First-principles data

Compound & Symmetry & Case & Functional & Volume per atom [Å3/atom] & observed \\
\hline
BeCd$_2$Hg$_3$Te$_6$ & P3m1 & - & r2SCAN meta-GGA & 33 & - \\
SiGe & P-6m2 & - & DFT (PBEsol) & 21 & - \\
Ge$_3$Sn$_3$S$_4$Se$_2$ & P3m1 & - & DFT (PBEsol) & 22 & - \\
aluminum orthoarsenate & F-43m & - & PBE0-1/3 & 20 & AlAsO4 (P3121): volume = 13.68 Å³/atom (diffraction) \\
Cd5SSe3Te & No. 1 & - & Stillinger-Weber (force field) & 28 & - \\
Al$_2$TaC$_3$ & P-3m1 & biaxial ε$_∥$ = +2%, (10-10) plane & HSE06 hybrid DFT & 11 & - \\
indium monobismuthide & I4/m & - & MACE-MPA-0 (machine-learned potential) & 31 & InBi (P4/nmm): volume = 29.88 Å³/atom (diffraction) \\
dimanganese boride & I4/mcm & biaxial ε$_∥$ = +2%, (100) plane & DFT (PBEsol) & 9 & unstrained Mn2B (I4/mcm): volume = 9.29 Å³/atom (diffraction) \\
CuCdGaTe$_3$ & Cm & - & DFT (PBEsol) & 29 & - \\
HfPSe & Immm & - & optPBE-vdW & 19 & - \\
BrIOSr2 & No. 46 & under biaxial strain of -0.75% in the (100) plane & r2SCAN meta-GGA & 30 & - \\
Ir$_2$CuAl & Fm-3m & - & DFT-LDA & 13 & - \\
Lu2Hf2O5Se2 & I4/mmm & - & DFT (PBEsol) & 16 & - \\
Si$_3$Sb$_4$ & Fd-3m & - & DFT-LDA & 25 & - \\
Ti4MoCo3 & P4/mmm & - & DFT (PBEsol) & 13 & - \\
ordered Cd$_{0.5}$Hg$_{0.5}$Se & Cm & - & DFT (PBEsol) & 29 & - \\
SrZn$_3$ & R-3m & - & PET-OMat-S (machine-learned potential) & 23 & - \\
Ti$_5$Cu & Cmmm & - & PET-OMat-S (machine-learned potential) & 16 & - \\
PdSn2 & Fm-3m & -1.5% uniaxial strain along [001] & revTPSS & 22 & unstrained PdSn2 (I41/acd): volume = 21.37 Å³/atom (diffraction) \\
NbCo4Al & F-43m & +1.5% uniaxial strain along [001] & DFT-LDA & 12 & - \\
HfMgB$_4$ & P6/mmm & 2/2 superlattice & DFT (PBEsol) & 10 & - \\
Ti8PbGe3 & Imm2 & at 5 GPa & PET-MAD-S 1.6 (machine-learned potential) & 16 & - \\
Ge3SiO8 & C2/m & - & r2SCAN meta-GGA & 9 & - \\
vanadium(IV) fluoride & P2$_1$/c & - & rVV10 & 13 & volume = 12.83 Å³/atom (diffraction) \\